{"compound": "RbVN2", "space_group": "Fd-3m, No. 227", "method": "SCAN", "volume [Å³ per atom]": 17.6}
{"compound": "Al4HfTiO10", "space_group": "Amm2, No. 38", "method": "HSE06 hybrid DFT", "volume [Å³ per atom]": 10.6}
{"compound": "TiWVC3", "space_group": "P3m1, No. 156", "method": "HSE06 hybrid DFT", "volume [Å³ per atom]": 9.6}
{"compound": "Sc3Bi2Te", "space_group": "C2/m, No. 12", "method": "DFT-LDA", "volume [Å³ per atom]": 24.8}
{"compound": "Ba2N", "space_group": "P4/nmm, No. 129", "method": "HSE06 hybrid DFT", "volume [Å³ per atom]": 45.4, "experiment": "Ba2N (R-3m): volume = 35.03 Å³/atom (293 K, diffraction)"}
{"compound": "NbMo2Cu", "space_group": "Ama2, No. 40", "method": "PET-OMAD-S (machine-learned potential)", "volume [Å³ per atom]": 14.9}
{"compound": "Cu2CdSnSe2Te2", "space_group": "Fmm2, No. 42", "method": "DFT (PBEsol)", "volume [Å³ per atom]": 26.6}
{"compound": "BaSrZnP2", "space_group": "Cmc21, No. 36", "method": "PET-OMat-S (machine-learned potential)", "volume [Å³ per atom]": 27.5}
{"compound": "MgBe5S2Te4", "space_group": "P3m1, No. 156", "method": "vdW-DF2", "volume [Å³ per atom]": 22.7}
{"compound": "CsCo2P2", "space_group": "I4/mmm, No. 139", "system": "uniaxial strain ε = -1.6% along [001]", "method": "DFT (PBEsol)", "volume [Å³ per atom]": 18.7}
{"compound": "rhombohedral graphite (C)", "space_group": "R-3m", "system": "-2% uniaxial strain along [11-20]", "method": "rVV10", "volume [Å³ per atom]": 8.8, "experiment": "unstrained C (R-3m): volume = 8.74 Å³/atom (diffraction)"}
{"compound": "CuGaW2O6", "space_group": "R3, No. 146", "system": "-0.8% biaxial strain parallel to (0001)", "method": "r2SCAN+SOC", "volume [Å³ per atom]": 10.4}
{"compound": "chalcopyrite ZnSnN2", "method": "r2SCAN+D3(BJ)-ATM", "volume [Å³ per atom]": 13.4}
{"compound": "ordered In0.8Al0.2N", "space_group": "R3m, No. 160", "method": "HSE06 hybrid DFT", "volume [Å³ per atom]": 14.4}
{"compound": "MgCuAs", "space_group": "P63/mmc, No. 194", "method": "PET-OMAD-S (machine-learned potential)", "volume [Å³ per atom]": 16.9, "experiment": "MgCuAs (P4/nmm): volume = 16.31 Å³/atom (diffraction)"}
{"compound": "Mg2AuAg", "space_group": "Fm-3m, No. 225", "method": "EAM (force field)", "volume [Å³ per atom]": 19.4}
{"compound": "Li4Br2IClF4", "space_group": "Amm2", "method": "DFT (PBEsol)", "volume [Å³ per atom]": 17.3}
{"compound": "Rb2TlGaSe6", "space_group": "Cm, No. 8", "method": "HISS", "volume [Å³ per atom]": 30.4}
{"compound": "K2AgIrCl6", "space_group": "P-3m1, No. 164", "method": "r2SCAN meta-GGA", "volume [Å³ per atom]": 27.8}
{"compound": "Mg3Te2S", "space_group": "Cm, No. 8", "method": "r2SCAN+D3(BJ)", "volume [Å³ per atom]": 29.5}
{"compound": "Na3Ag3Sb2", "space_group": "R-3m, No. 166", "method": "MS1", "volume [Å³ per atom]": 25.6}
{"compound": "SnGe2SiO8", "space_group": "Immm", "method": "SevenNet-l3i5 (machine-learned potential)", "volume [Å³ per atom]": 10.0}
{"compound": "BaAuIn", "space_group": "P-6m2", "method": "r2SCAN+rVV10", "volume [Å³ per atom]": 30.6}
{"compound": "YNi2Zn4", "space_group": "I4/mmm, No. 139", "method": "HISS", "volume [Å³ per atom]": 14.7}
{"compound": "Ba2CuAgCd2S5", "space_group": "Cm, No. 8", "method": "r2SCAN+D3(BJ)-ATM", "volume [Å³ per atom]": 23.4}
{"compound": "Cr3Si-type V3Ni", "method": "HSE06 hybrid DFT", "volume [Å³ per atom]": 12.3}
{"compound": "PtAgCuAl", "space_group": "P42/mmc", "method": "optB88-vdW", "volume [Å³ per atom]": 14.8}
{"compound": "RbBa2SbO", "space_group": "P4/mmm, No. 123", "method": "r2SCAN meta-GGA", "volume [Å³ per atom]": 32.1}
{"compound": "TaVSn2", "space_group": "I4mm, No. 107", "system": "pressure: 3 GPa", "method": "r2SCAN meta-GGA", "volume [Å³ per atom]": 20.2}
{"compound": "Al2NP", "space_group": "R3m", "system": "at 7.5 GPa", "method": "r2SCAN meta-GGA", "volume [Å³ per atom]": 14.2}
{"compound": "Mo", "space_group": "Im-3m", "system": "-1.6% biaxial strain in the (110) plane", "method": "vdW-DF-cx", "volume [Å³ per atom]": 15.1, "experiment": "unstrained Mo (Im-3m): volume = 15.57 Å³/atom (diffraction)"}
{"compound": "SrCaRh2Zn", "space_group": "Imm2, No. 44", "method": "PET-OMat-S (machine-learned potential)", "volume [Å³ per atom]": 21.9}